lithium zinc germanate (Li2ZnGeO4) [C2/m] was studied in rigid-ion Morse (force field) (remark: without LO-TO splitting), where its highest optical phonon frequency at Γ equals 820 cm-1.
The (001) face of manganese nickel germanide MnNi2Ge2 [Cmcm] (14.4 Å thick) was studied in LDA (remark: doubtful), where its N(E) within ~0.2 eV of E_F equals 1.448 states/eV per atom.
the (001) rutile tin dioxide surface [P42/mnm] (9.7 Å thick) was studied in PBE, where its ionization energy equals 6.55 eV. Measurements on SnO2 (P42/mnm) find an ionisation energy of 7.9 eV.
The (100) face of Ni-Ag-In compound NiAgIn4 [I422] (13.6 Å thick) was studied in PBEsol, where its N(E) within ~0.2 eV of E_F equals 0.488 states/eV per atom.
Within HSE06@PBE, ordered In0.25Ga0.75Se0.75S0.25 [P3m1] is found to have a calculated widest band gap in the vicinity of the Fermi level of 1.500 eV and a calculated electronic gap between occupied and empty levels of 1.500 eV.
Within PBE, Mn substituting for Ru (next to 1 Ge, 6 Ru and 6 Si) in Ru4GeSi3 [R3] (25% Mn) is found to have a net μ_spin per cell of 1 Bohr magnetons and a largest local spin magnetic moment μ_spin of 1.140 Bohr magnetons.
Oxygen substituting for nitrogen in ordered Sc0.5Al0.5N [R-3m] (substitution level 1/14) was studied in LDA (remark: doubtful: it includes the strain energy of another functional's geometry), where its substitution energy E_sub equals -2.52 eV.
Within HSE06, a sheet of YScCl6 [R3] (2 layers) (remark: doubtful: the reference from which the result counts may be unsound) is found to have an ionization energy of 9.16 eV.
Within optB88-vdW, the (001) face of magnesium zinc oxide MgZn2O3 [Immm] (4.5 Å thick) (remark: doubtful: it includes the strain energy of another functional's geometry) is found to have an E_surf of 1.84 J/m^2.
Within PBEsol, silicon substituting for nitrogen (site 3 of 8) in gallium vanadium nitride Ga3V3N8 [Pm] (substitution level 1/16) (remark: doubtful) is found to have a largest local spin magnetic moment μ_spin of 0.953 Bohr magnetons.
BiSbTe3 [R3m] was studied in r²SCAN+rVV10, where its calculated minimum vertical band gap equals 0.233 eV.
MoTaS2Se2 [R3m] was studied in PBE+D3(BJ) (remark: doubtful), where its N(E) within ~0.4 eV of E_F equals 0.347 states/eV per atom.
the lanthanum iridium silicide LaIrSi3 [I4mm] was studied in r2SCAN, where its cell parameter a equals 4.287 Å and its lattice constant c equals 9.869 Å. When LaIrSi3 (I4mm) is measured, a = 4.278, c = 9.831 Å (BaNiSn3-type tetragonal, 300 K, powder neutron diffraction).
Within LDA, the (0001) 4H-silver surface [P63/mmc] (16.3 Å thick) is found to have an E_surf of 1.16 J/m^2. In experiments on Ag (Fm-3m), the mean surface energy is 1.1 J/m².
The (11-20) face of yttrium lutetium oxide YLuO3 [P-3m1] (3.6 Å thick) was studied in PBE, where its mean nearest-neighbor separation equals 2.094 Å, its slab thickness d between the centres of the outermost atoms equals 2.064 Å and its shortest interatomic distance equals 2.048 Å.
HfZrGeTiO8 [I-4] was studied in LDA, where its volume per atom equals 10.0 A^3/atom.
scandium aluminate (ScAlO3) [R32] was studied in SCAN (remark: doubtful: it includes the strain energy of another functional's geometry), where its formation energy per atom equals -3.57 eV/atom.
A neutral hafnium-on-tantalum antisite defect in hafnium tantalum chromium nitride HfTaCr4N6 [P3m1] (relative to the pure elements, supercell of 48 atoms) was studied in MACE-MPA-0 (machine-learned potential) (remark: not the ground state), where its energy of formation equals -0.60 eV.
GeSi13 [R3m] was studied in PW91 (remark: doubtful: it includes the strain energy of another functional's geometry), where its formation energy per atom equals 0.01 eV/atom.
Magnesium substituting for indium in zirconium indium carbide Zr2InC [P63/mmc] (-3% biaxial strain in the (0001) plane (indexed on the ordered cell), 12.5% Mg doping) was studied in WC, where its N(E) within ~0.4 eV of E_F equals 0.463 states/eV per atom.
Within LDA, the (010) beta-NaFeO2-type lithium thiogallate surface (15.8 Å thick) (remark: doubtful: it includes the strain energy of another functional's geometry) is found to have an E_surf of 0.62 J/m^2.
the (110) zinc-blende boron phosphide surface [F-43m] (4.8 Å thick) was studied in PBE, where its electron work function equals 5.64 eV.
Within PET-MAD-S 1.6 (machine-learned potential), Hf2Te2H3F [Fmmm] is found to have a volume per atom of 22.1 A^3/atom.
Within r²SCAN+SOC, a neutral Ru vacancy in B2 RuAl [Pm-3m] (32-atom cell, Al-rich) is found to have an energy of formation of 0.27 eV.